Simulation summary

DFT (PBEsol) run on ordered HgSe0.25Te0.75 [R-3m, rhombohedral] finished: density = 10.11 g/cm³, average nearest-neighbour interatomic distance = 2.940 angstrom, a = 4.187 angstrom, lattice constant c = 41.03 angstrom, average of the 6 shortest interatomic distances from the Hg site = 2.962 angstrom
DFT (r2SCAN) run on ReRh2 [Immm, orthorhombic] finished: density = 15.58 g/cm³, average nearest-neighbour interatomic distance = 2.668 angstrom, a = 2.693 angstrom, cell parameter along the b axis = 3.823 angstrom, lattice constant c = 8.115 angstrom, average of the 12 shortest interatomic distances from the Re site = 2.696 angstrom
DFT (r2SCAN) run on ordered Ga0.75Al0.25Sb0.5As0.5 [Fmm2, orthorhombic] finished: density = 5.061 g/cm³, average nearest-neighbour interatomic distance = 2.528 angstrom, a = 8.356 angstrom, cell parameter along the b axis = 8.356 angstrom, lattice constant c = 11.83 angstrom, average of the 4 shortest interatomic distances from the Sb site = 2.621 angstrom
DFT (r2SCAN) run on wurtzite Si0.5Ge0.5 [P63mc, hexagonal] finished: density = 3.926 g/cm³, average nearest-neighbour interatomic distance = 2.396 angstrom, Si–neighbour distance averaged over the 4 closest atoms = 2.401 angstrom, Ge–neighbour distance averaged over the 4 closest atoms = 2.401 angstrom
DFT (r2SCAN) run on L10 ZnPt [P4/mmm] finished: density = 15.28 g/cm³, average nearest-neighbour interatomic distance = 2.664 angstrom, a = 2.848 angstrom, lattice constant c = 3.488 angstrom, average of the 12 shortest interatomic distances from the Zn site = 2.726 angstrom [lab value: a = 2.864, c = 3.51 Å (diffraction)]
DFT (r2SCAN) run on Pd4Ag3Au [R-3m, rhombohedral] finished: density = 12.27 g/cm³, average nearest-neighbour interatomic distance = 2.829 angstrom, a = 5.657 angstrom, lattice constant c = 13.86 angstrom, Ag–neighbour distance averaged over the 12 closest atoms = 2.829 angstrom, Au–neighbour distance averaged over the 12 closest atoms = 2.829 angstrom
DFT (r2SCAN) run on cuprite (dicopper oxide), +1% biaxial strain in the (110) plane finished: density = 6.198 g/cm³, average nearest-neighbour interatomic distance = 1.840 angstrom, distance from oxygen to the closest atom in its first coordination shell = 1.839 angstrom, longest O bond length in the first coordination shell = 1.841 angstrom, out-of-plane strain normal to (110) = -1.800 % [lab value: unstrained Cu2O (Pn-3m): density 6 g/cm³ (293 to 298 K)]
DFT (PBEsol) run on ordered PbHf0.5Ti0.5O3 [Cm, monoclinic] finished: density = 8.756 g/cm³, average nearest-neighbour interatomic distance = 2.052 angstrom, a = 11.02 angstrom, cell parameter along the b axis = 5.387 angstrom, lattice constant c = 5.401 angstrom, ∠(a, c) of the conventional cell = 119.3 degrees
DFT (r2SCAN) run on CrCu3Te4 [P-43m] finished: density = 5.995 g/cm³, average nearest-neighbour interatomic distance = 2.569 angstrom, a = 5.931 angstrom, Te–neighbour distance averaged over the 4 closest atoms = 2.569 angstrom
DFT (r2SCAN) run on Zr3Ga [Pm-3n, cubic] finished: density = 6.855 g/cm³, average nearest-neighbour interatomic distance = 2.831 angstrom, a = 5.500 angstrom, average of the 14 shortest interatomic distances from the Zr site = 3.196 angstrom
DFT (r2SCAN) run on ordered Al0.25In0.75Te [I422, tetragonal] finished: density = 5.705 g/cm³, average nearest-neighbour interatomic distance = 3.016 angstrom, a = 8.473 angstrom, lattice constant c = 7.150 angstrom, In–neighbour distance averaged over the 4 closest atoms = 3.079 angstrom, Al–neighbour distance averaged over the 4 closest atoms = 3.577 angstrom
DFT (r2SCAN) run on Ni4GaGe3 [Im-3m] finished: density = 8.742 g/cm³, average nearest-neighbour interatomic distance = 2.526 angstrom, a = 5.833 angstrom, average of the 8 shortest interatomic distances from the Ga site = 2.526 angstrom
DFT (r2SCAN) run on MnNi [P-6m2, hexagonal] (remark: not the ground state; doubtful) finished: density = 9.103 g/cm³, average nearest-neighbour interatomic distance = 2.438 angstrom, a = 2.438 angstrom, lattice constant c = 4.027 angstrom, average of the 12 shortest interatomic distances from the Ni site = 2.447 angstrom
DFT (r2SCAN) run on ordered Zn0.5Cd0.5Te [Pmc21, orthorhombic] finished: density = 5.655 g/cm³, average nearest-neighbour interatomic distance = 2.696 angstrom, a = 4.451 angstrom, cell parameter along the b axis = 7.769 angstrom, lattice constant c = 7.354 angstrom, average of the 4 shortest interatomic distances from the Zn site = 2.662 angstrom
DFT (r2SCAN) run on Mg2NbN3 [Cmcm, orthorhombic] finished: density = 4.148 g/cm³, average nearest-neighbour interatomic distance = 2.008 angstrom, a = 10.58 angstrom, cell parameter along the b axis = 6.388 angstrom, lattice constant c = 4.347 angstrom, Nb–neighbour distance averaged over the 4 closest atoms = 2.018 angstrom
DFT (r2SCAN) run on LiCo2Si [Fm-3m, cubic] finished: density = 6.418 g/cm³, average nearest-neighbour interatomic distance = 2.342 angstrom, a = 5.409 angstrom, average of the 8 shortest interatomic distances from the Co site = 2.342 angstrom